Task: estimate the PBEsol result for C substituting for B in TiCrB4 (space group P6/mmm) (25% C).
Answer: mean density of states in a window of roughly ±0.4 eV centred on EF 0.530 states/eV per atom, spin polarisation near the Fermi level 33.37 %, M_tot per cell 1.918 μB and max. atomic spin moment ms 1.731 μB

Task: estimate the MACE-MPA-0 (machine-learned potential) result for the (110) Mn2IrAu surface (space group P4/mmm, tetragonal) (film thickness 4.0 Å) (remark: not the ground state).
Answer: specific surface energy 1.51 J/m2

Task: estimate the LDA result for the (100) ZrTiGeSi3 surface (space group C2, monoclinic) (film thickness 8.6 Å).
Answer: work function Φ 4.30 eV

Q: What does PBE give for CrAu4 (space group I4/m, tetragonal)?
A: The lattice parameter along the a axis is 6.550 Å, the lattice parameter c is 4.103 Å, the calculated density is 15.85 g/cm³, the mean nearest-neighbour distance is 2.890 Å and the smallest interatomic separation is 2.887 Å.

Task: estimate the LDA result for a neutral Si monovacancy (VSi) (site 3 of 5) in SnGeSi14 (space group P-42m, tetragonal) (32-site supercell).
Answer: average nearest-neighbor outward relaxation at the defect site -0.416 Å and maximum host-atom displacement Δr_max 0.440 Å

Q: What does PBE+U give for the (0001) ilmenite-type zinc metatitanate surface (film thickness 9.2 Å) (remark: doubtful: it includes the strain energy of another functional's geometry)?
A: The specific surface energy is 0.76 J/m2.

Q: What does PBE+D3 give for the (11-20) Ge3Si surface (space group R3m, rhombohedral) (11.8 Å layer with hydrogen surface passivation)?
A: The conduction band minimum below the vacuum level is 3.26 eV.

Task: estimate the r²SCAN result for a Li-for-Ni substitution (LiNi) in rock-salt nickel oxide (12.5% Li doping) (remark: not the ground state).
Answer: mean density of states in a window of roughly ±0.4 eV centred on EF 0.234 states/eV per atom, spin polarisation near the Fermi level 83.55 % and M_tot per cell 13 μB

Q: What does WC give for the (110) rock-salt yttrium bismuthide surface (space group Fm-3m, cubic) (film thickness 8.8 Å)?
A: The mean density of states in a window of roughly ±0.2 eV centred on EF is 0.299 states/eV per atom.

Task: estimate the PBE+D3(BJ) result for the (100) alpha-PbO2-type germanium dioxide surface (film thickness 8.6 Å).
Answer: E_vac − E_VBM 8.23 eV

Q: What does PBE give for the (100) PdAg3 surface (space group I4/mmm, tetragonal) (film thickness 8.2 Å)?
A: The mean nearest-neighbour distance is 2.827 Å, the slab thickness between the outermost nuclei is 6.199 Å and the smallest interatomic separation is 2.791 Å.

Task: estimate the PBE+D3(BJ) result for a freestanding sheet of HfTiN2Cl2 (space group P21/m, monoclinic) (1-layer slab).
Answer: mean nearest-neighbour distance 2.188 Å, vertical distance between the top and bottom atoms 5.700 Å, lattice parameter along the a axis 3.373 Å and b 8.015 Å

Q: What does PBE give for FeCoPtNi9 (space group P3m1, trigonal)?
A: The E_f is -0.04 eV atom⁻¹.

Task: estimate the MACE-MPA-0+D3(BJ) (machine-learned potential) result for ZrSi2N4 (space group Pm, monoclinic).
Answer: cell volume per atom 11.9 Å³ per atom

Q: What does PBE give for a neutral Pb vacancy (site 1 of 6) in Pb2SeTe (space group Pm) (24-atom cell)?
A: The calculated largest eigenvalue gap in the neighborhood of the Fermi level is 0.687 eV and the calculated ε(lowest unoccupied) − ε(highest occupied) is 0.000 eV.
Experimentally, undoped PbSe0.5Te0.5 (alloy, Fm-3m) has a band gap of 0.3 eV (300 K, optical gap).

Task: estimate the HSE06@PBE result for a sheet of orthorhombic GeS (space group Pnma) (1 layer).
Answer: E_vac − E_VBM 5.27 eV
Measurements on GeS (orthorhombic (GeS-type, Pnma)) find an ionisation energy of 5.7 eV (photoemission).